First-principles data

r²SCAN+D3(BJ) run on laitakarite (Bi4Se3) (R-3m), +2% biaxial strain in the (10-10) plane finished: unit-cell edge length c = 41.59 Å, mass density = 8.143 g/cc, mean nearest-neighbour distance = 2.941 Å, shortest bond length from Bi to its first coordination sphere = 2.872 Å, longest center-to-vertex distance in the Bi coordination polyhedron = 3.099 Å, (10-10) out-of-plane strain = -1.908 % [measured: unstrained Bi4Se3 (R-3m): a = 4.27, c = 39.9 Å (single crystal)]
PBEsol run on V2MoSi (Ama2) finished: spectral reflectance at 589 nm = 61.11 %, refractive index at 193 nm = 1.552, k (193 nm) = 2.484
HSE06 run on RhCo3Ni2Ga6 (I4/mmm), -1.5% biaxial strain in the (110) plane finished: calculated bandgap = 0.00 eV
N12 run on Cd3ZnS3Te (P3m1), -1% uniaxial strain along [11-20] finished: strain energy = 0.375 meV/atom, uniaxial normal stress (compression negative) = -0.435 GPa
LDA run on chalcopyrite CdSnP2 (I-42d), +1.5% biaxial strain in the (001) plane (remark: doubtful: the gap is so narrow that the bands may be crossed or inverted) finished: calculated bandgap = 0.08 eV [measured: unstrained CdSnP2 (chalcopyrite, I-42d): band gap 1.17 eV (298 K, direct)]
r²SCAN run on Co4Cu3 (I4/mmm), -3% uniaxial strain along [100] finished: magnetic moment per atom = 1.00 μB per atom
HSE06 run on Nb3TiGe2Sn2 (P3m1) finished: V/N = 19.4 Å3/atom
HSE06 run on HfPd7 (Fm-3m), at 3 GPa finished: calculated bandgap = 0.00 eV
HSE06+BSE run on MgCdZn4S6 (Cm) finished: index of refraction at 589 nm (excitons included) = 2.532
AM05 run on KCO2H (Cmcm), +1% biaxial strain in the (100) plane finished: electron effective mass m* = 2.09 m_0
HSE06 run on Sb2O3 (P63mc), at 8 GPa finished: V/N = 12.8 Å3/atom [measured: Sb2O3 (Fd-3m) at ambient pressure: volume 17.17 Å³/atom (diffraction)]
HSE06 run on PtPd2NiGe4 (Pm), +4.5% uniaxial strain along [001], other dimensions held finished: calculated bandgap = 0.00 eV
rev-vdW-DF2 run on VSeS (Pm) finished: E_form = -0.89 eV/atom
MACE-MPA-0 (machine-learned potential) run on Zr6MnNi (I4/mmm) finished: G_VRH = 32.26 GPa, Young's modulus E in the Hill approximation = 87.56 GPa, elastic stiffness constant C11 = 119.9 GPa, elastic stiffness constant C12 = 91.95 GPa, elastic stiffness constant C13 = 86.11 GPa, elastic stiffness constant C33 = 156.6 GPa
r²SCAN run on Ag12CuAu (Cmmm), -1% uniaxial strain along [100] finished: V/N = 16.9 Å3/atom
r²SCAN run on MgCu2SiTe4 (Amm2) finished: V/N = 28.0 Å3/atom
TPSS run on InGaAl8As4Sb6 (Pm) (remark: doubtful: it includes the strain energy of another functional's geometry) finished: E_form = -0.21 eV/atom
PBEsol run on Ti2MnPt2CuSn2 (P-4m2) finished: mass density = 11.25 g/cc, mean nearest-neighbour distance = 2.762 Å, cell length a = 4.060 Å, unit-cell edge length c = 7.539 Å, average nearest-neighbor distance at the 8-coordinate Sn site = 2.770 Å
PBEsol run on MoFe2B4 (Immm), +2% biaxial strain in the (001) plane, other dimensions held finished: calculated bandgap = 0.00 eV
PBEsol+U run on KMnCl3 (Pm-3m), at 4 GPa finished: magnetic moment per atom = 0.00 μB per atom
AM05 run on Cr3FeCo4 (I4/mmm) (remark: doubtful) finished: magnetic moment per atom = 0.00 μB per atom
PBEsol run on RhPdIn2 (P4/mmm), started as P4/mmm (form 1) finished: E_form = -0.46 eV/atom
PBEsol+DMFT run on Ba2CuFeO3S (P4/nmm), -1.2% biaxial strain in the (100) plane finished: largest paramagnetic-state d-shell local moment at long times = 4.672 Bohr magnetons, largest instantaneous d-shell magnetic moment = 4.703 Bohr magnetons
PET-MAD-S 1.6 (machine-learned potential) run on GeSe2 (I-42d), at 4 GPa finished: V/N = 24.0 Å3/atom
r²SCAN run on BaCuBiS3 (P21/m), +1.5% uniaxial strain along [010] finished: V/N = 25.5 Å3/atom
r²SCAN run on RuCoNiSi6 (Imm2) finished: E_form = -0.38 eV/atom
PET-OMat-S (machine-learned potential) run on Fe2Co2In (R-3m) finished: V/N = 13.1 Å3/atom
HSEsol run on Sn3S2Se4 (P-3m1), P-3m1 order with 17% unlike pairs finished: calculated bandgap = 1.34 eV
optB88-vdW run on TaWN2 (P-6m2) finished: lowest zone-center optical phonon frequency (negative if imaginary) = 119.5 cm-1
r²SCAN run on TmZnAl (P63/mmc) finished: magnetic moment per atom = 0.52 μB per atom
TM run on MnRhCoSi (F-43m), -2% biaxial strain in the (001) plane finished: magnetic moment per atom = 1.25 μB per atom
r²SCAN run on HfSc3Zn2Al6 (R3m) finished: electronic density of states near the Fermi level (within about 0.4 eV) = 0.587 states/eV per atom